First-principles data

YP in Fm-3m
functional: DFT (PBE)
Poisson's ratio νH in the Hill approximation: 0.218
longitudinal acoustic velocity (polycrystalline average): 6.144 km/s
speed of sound (shear waves, polycrystal): 3.688 km/s
Debye characteristic temperature from elastic data: 428.3 K

SnSiO₃, sheet
functional: DFT (PBEsol)
E_vac − E_CBM: 1.91 eV

Al8Se5S3 in Pm, +1.6% biaxial strain in the (001) plane
functional: GLLB-SC
mh* (harmonic average over directions): 0.557 mₑ

rhombohedral Rb₄Co₇Ge₂ in R-3m, #166
functional: DFT (PBE)
magnetic moment per atom: 0.91 Bohr magnetons per atom

tellurium(I) iodide (TeI), sheet, -0.75% equibiaxial in-plane strain
functional: WC
ionization potential: 5.34 eV

Hf2TiC3 in P-3m1
functional: PET-OMAD-S (machine-learned potential)
remark: without LO-TO splitting
top zone-centre optical mode: 668 cm-1

monoclinic Ga₂AlAs₃ in Cm, #8, -1.5% axial strain in the [100] direction
functional: DFT (PBE)
mh* (harmonic average over directions): 0.093 mₑ
strain energy per atom: 1.772 meV atom⁻¹
stress along the uniaxial loading direction (positive for tension): -1.564 GPa

orthorhombic Al₈As₇Bi in Pmm2, #25
functional: DFT (PBEsol)
mean atomic volume: 23.9 A^3/atom

hexagonal LiCaP in P-62m, #189, +2% equibiaxial strain in (0001), other strain components zero
functional: DFT (PBEsol)
mh* (harmonic average over directions): 0.319 mₑ
strain energy per atom: 5.054 meV atom⁻¹
half-trace of the in-plane stress tensor (compression negative): 2.231 GPa

trigonal ScCu₂GaO₄ in P-3m1, #164
functional: HSE06 hybrid DFT
calculated Eg: 2.57 eV

tetragonal Pb₂CdSn₃Te₆ in P4/mmm, #123, +0.5% axial strain in the [110] direction
functional: DFT (PBE)
mean atomic volume: 33.5 A^3/atom

ordered W₀.₅Mo₀.₅S₂, sheet, +1.5% equibiaxial in-plane strain
functional: DFT (PBEsol)
E_vac − E_CBM: 4.28 eV

trigonal ScIn₂YN₄ in P3m1, #156
functional: PET-MAD-S 1.6 (machine-learned potential)
elastic modulus C44: 53.97 GPa
Poisson's ratio νH in the Hill approximation: 0.349
longitudinal acoustic velocity (polycrystalline average): 5.506 km/s
speed of sound (shear waves, polycrystal): 2.654 km/s
Debye characteristic temperature from elastic data: 354.0 K

Hf2Ge2SeS in P4mm
functional: DFT (PBEsol)
calculated Eg: 0.00 eV

Ti2N in P-3m1
functional: GFN1-xTB (tight binding)
remark: doubtful: the cell is unstable against strain in DFT
GH: 89.61 GPa
polycrystalline Young's modulus (Hill): 234.0 GPa
elastic modulus C11: 308.4 GPa
elastic modulus C12: 130.7 GPa
elastic modulus C13: 143.9 GPa
elastic modulus C33: 357.5 GPa

CuPt-ordered InP₀.₅As₀.₅ in R3m, #160
functional: GFN1-xTB (tight binding)
mean atomic volume: 27.3 A^3/atom

cubic ordered EuHg₀.₅Cd₀.₅ in Fm-3m, #225
functional: DFT-LDA
average Fermi velocity: 4.949 10⁵ m/s
maximum spin magnetic moment on a single atom: 7.055 μ_B

SnMoTe₄, sheet
functional: DFT (PBEsol)
density of electronic states g(E) within roughly 0.2 eV on either side of the Fermi level: 0.574 states/eV per atom

orthorhombic K₂CuAs in Cmcm, #63, under 1.5 GPa
functional: PBEsol0
calculated minimum direct band gap: 2.697 eV

monoclinic Pt₃PdGeSi₃ in Pm, #6, (010)-plane biaxial strain: +0.5%
functional: PET-MAD-S 1.6 (machine-learned potential)
strain energy per atom: 0.372 meV atom⁻¹
half-trace of the in-plane stress tensor (compression negative): 0.813 GPa

tetragonal ordered CuCl₀.₈Br₀.₂ in I4/mmm, #139
functional: DFT (PBEsol)
remark: doubtful: the gap is so narrow that the bands may be inverted
electron band mass: 0.24 mₑ

cubic osmium monosilicide (OsSi) in Pm-3m, #221
functional: r2SCAN meta-GGA
remark: doubtful
density of electronic states g(E) within roughly 0.2 eV on either side of the Fermi level: 0.141 states/eV per atom

orthorhombic ordered Si₀.₅Ge₀.₂₅Sn₀.₂₅ in Pmm2, #25
functional: DFT (PBEsol)
mean atomic volume: 24.3 A^3/atom

cubic rubidium nickel trifluoride
functional: PET-OMat-S+D3(BJ) (machine-learned potential)
mean atomic volume: 13.8 A^3/atom
experimental value: RbNiF3 (P63/mmc): volume 14.10 Å³/atom (diffraction)

rhombohedral ordered In₀.₅Al₀.₅P₀.₅Sb₀.₅ in R3m, #160
functional: DFT (PBEsol)
GH: 29.66 GPa
polycrystalline Young's modulus (Hill): 76.18 GPa
elastic modulus C11: 104.8 GPa
elastic modulus C12: 38.52 GPa
elastic modulus C13: 32.59 GPa
elastic modulus C33: 112.7 GPa

Mg3CuO4 in P2/m
functional: DFT (PBE)
density of electronic states g(E) within roughly 0.4 eV on either side of the Fermi level: 0.244 states/eV per atom
degree of spin polarisation around EF: -0.37 %
GH: 77.38 GPa
polycrystalline Young's modulus (Hill): 198.8 GPa
maximum spin magnetic moment on a single atom: 0.204 μ_B
Poisson's ratio νH in the Hill approximation: 0.284

RbS2VO7 in P1
functional: PBE+U
mean atomic volume: 15.8 A^3/atom

MoS2, sheet, +3% biaxial strain in its plane
functional: DFT-LDA
electron band mass: 0.38 mₑ

hexagonal thorium monosilicide (ThSi) in P6₃/mmc, #194, +1.5% axial strain in the [0001] direction
functional: DFT (PBEsol)
density of electronic states g(E) within roughly 0.2 eV on either side of the Fermi level: 0.384 states/eV per atom
average Fermi velocity: 2.656 10⁵ m/s
strain energy per atom: 3.789 meV atom⁻¹
stress along the uniaxial loading direction (positive for tension): 2.484 GPa

tetragonal InGa₂N₃ in I-4m2, #119, +1% axial strain in the [001] direction
functional: DFT (PBEsol)
electron band mass: 0.08 mₑ

WSeTe, sheet
functional: DFT (PBE)
ionization potential: 4.82 eV

Sr3Hf2TaO9 in P4/mmm
functional: MACE-MPA-0 (machine-learned potential)
GH: 88.58 GPa
polycrystalline Young's modulus (Hill): 225.8 GPa
elastic modulus C11: 337.9 GPa
elastic modulus C12: 79.22 GPa
elastic modulus C13: 82.31 GPa
elastic modulus C33: 337.4 GPa